* ordered MoSe0.5Te1.5 [Pm, no. 6], uniaxial strain ε = +1.5% along [100]: r2SCAN+D3(BJ) lowest optical phonon at the zone centre (negative if imaginary) 99.36 cm⁻¹
* TiVO4 [Pnc2]: r2SCAN formation energy -2.94 eV per atom
* ordered BaSr0.5Ca3.5Cd [I4mm, no. 107]: BEEF-vdW density of states within about 0.4 eV of the Fermi level 1.212 states/eV per atom
* SrZnGa2O5 [C2]: PBEsol static dielectric constant 17.4
* ζ′-Au5Sn: r2SCAN-L volume 19.0 Å³ per atom [measured: volume 17.88 Å³/atom (diffraction)]
* Zr3N4 [R-3m, no. 166], -0.8% (0001) biaxial strain: DD-RSH-CAM calculated smallest direct gap 2.190 eV [measured: unstrained Zr3N4 (cubic Th3P4 type, I-43d): band gap 1.6 eV (direct; spectroscopy combined with theory, soft X-ray spectroscopy)]
* La2Ti2GeO9 [C2/m, no. 12]: r2SCAN+D3(BJ)-ATM formation energy -3.28 eV per atom
* ZrPt2Se4Te2 [P3m1]: r2SCAN+D3(BJ) lattice constant a 3.819 Å, lattice constant c 16.97 Å, density 8.152 g/cm³, mean distance to the nearest neighbour 2.622 Å